r2SCAN+rVV10 run on Ba3N [P63/mcm] finished: incompressibility = 14 GPa
HSE06 hybrid DFT run on Ti3Ga2N [P4_132, No. 213] finished: calculated band-gap energy = 0.00 eV
r2SCAN meta-GGA run on Sr5Ca3Si4 [Pm, No. 6] finished: V/N = 31.0 Å3/atom
r2SCAN meta-GGA run on BaAg2HgF6(021) surface [Cmmm, No. 65] finished: E_vac − E_VBM = 5.46 eV
r2SCAN meta-GGA run on Ce3Pt4 [R-3] finished: formation enthalpy = -1.18 eV/atom
r2SCAN meta-GGA run on Os3Ir [Fm-3m, No. 225] finished: formation enthalpy = 0.87 eV/atom
r2SCANh run on α-Ga4GeO8 [C2/m, No. 12] finished: formation enthalpy = -2.05 eV/atom
r2SCAN meta-GGA run on Gd16Bi15AlO48 [R3, No. 146] (remark: the magnetic order is undecided) finished: net spin moment = 0.00 Bohr magnetons per atom
HSEsol run on Cd16Zn16TeSe31 [Imm2] finished: volumetric mass density = 5.59 g cm⁻³, energy relative to competing phases = 16 meV per atom
the study of a defect in HSE06 (with r2SCAN's lattice and size correction) run on GaAs, Zr substituting for Ga finished: HSE06 energy separation between the deepest defect level and the nearest band edge = 0.23 eV, HSE06 depth of the Zr donor level below the CBM = 0.23 eV
r2SCAN meta-GGA run on CaPdF6 [R-3, No. 148] finished: V/N = 14.2 Å3/atom; vs experiment: volume = 14.18 Å³/atom (diffraction)
r2SCAN (on a learned potential's structures, which DFT didn't relax again where its forces were small, with any size correction from that potential's own relaxations) run on Ti3SnO8 [P2/m], ion: Cu, by: interstitial, directions: 1 finished: diffusion barrier of interstitial copper along the most favourable path = 0.227 eV